DFT results

## In3Ga2AlN6 (space group Cm), +1% uniaxial strain along [001]
GFN1-xTB (tight binding) results
volume per atom: 14.9 Å³/atom

## double perovskite Ba₂NiMoO₆, under 4 GPa pressure
LDA+U results
largest atomic spin magnetic moment: 1.738 μ_B
lab value: Ba2NiMoO6 (Fm-3m): ordered moment 2.04 μB (for Ni, by neutron diffraction, on a powder)

## orthorhombic Ti₃Sn
PBE results
volume per atom: 18.0 Å³/atom

## ordered InP₀.₅As₀.₅ (space group P-4m2)
PBE0 results
calculated direct band gap: 1.120 eV

## Si8 Ti2 V1 W1 (space group C222), ε_biax = -2% in the (001) plane
CHGNet 0.3.0 (machine-learned potential) results
volume per atom: 13.4 Å³/atom

## CdSnHg2Se4 (space group Pmmm)
WC results
remark: doubtful: it includes the strain energy of another functional's geometry
ΔE_f: -0.38 eV atom⁻¹

## Se1 Te1 W1 (space group P-3m1), ε_biax = -1% in the (0001) plane
r2SCAN+D3(BJ) results
volume per atom: 22.6 Å³/atom

## Mo1 S2 Te2 W1 (space group P-6m2), under +1.5% shear between [11-20] and [0001]
MACE-MPA-0+D3(BJ) (machine-learned potential) results
frequency of the lowest Γ-point optical mode (negative values denote imaginary frequencies): 15.71 cm^-1

## O8 Sc1 Ta2 Y1 (space group P2), -1.5% axial strain in the [100] direction
LDA results
remark: doubtful
electron band mass: 1.42 m₀

## Ag4 Au1 Cu1 In2 (space group Pmm2)
PBE results
volume per atom: 18.3 Å³/atom

## SiO₂ (silicon dioxide) (space group P6₂22), ε_biax = -0.75% in the (10-10) plane
PBEsol results
c lattice constant: 5.521 Å
crystal density: 2.422 g/cc
avg. NN distance r_NN: 1.613 Å
min. O–1NN distance: 1.612 Å
longest O–neighbour distance in the first coordination sphere: 1.615 Å
perpendicular strain ε_⊥ along the (10-10) normal: 0.775 %
lab value: unstrained SiO2 (β-quartz, P6222): a = 5.01, c = 5.47 Å, density 2533 kg/m³ (high-temperature phase)

## ordered In₀.₅Al₀.₅N (space group Pmc2₁)
PBEsol results
volume per atom: 12.7 Å³/atom

## RbPbI₃ (rubidium lead triiodide) (space group Pm-3m), under 2 GPa pressure
GLLB-SC results
calculated electronic band gap: 1.17 eV

## CdI2-type MgI2 (space group P-3m1), -2% biaxial strain in the (0001) plane
PBE+D3(BJ) results
electron band mass: 0.46 m₀

## H2CdO2, sheet, -2% biaxial strain in its plane
PET-OMat-S (machine-learned potential) results
frequency of the lowest Γ-point optical mode (negative values denote imaginary frequencies): 206.6 cm^-1

## Br1 Cs1 I5 Rb1 Si1 (space group Imm2)
PBEsol results
volume per atom: 38.6 Å³/atom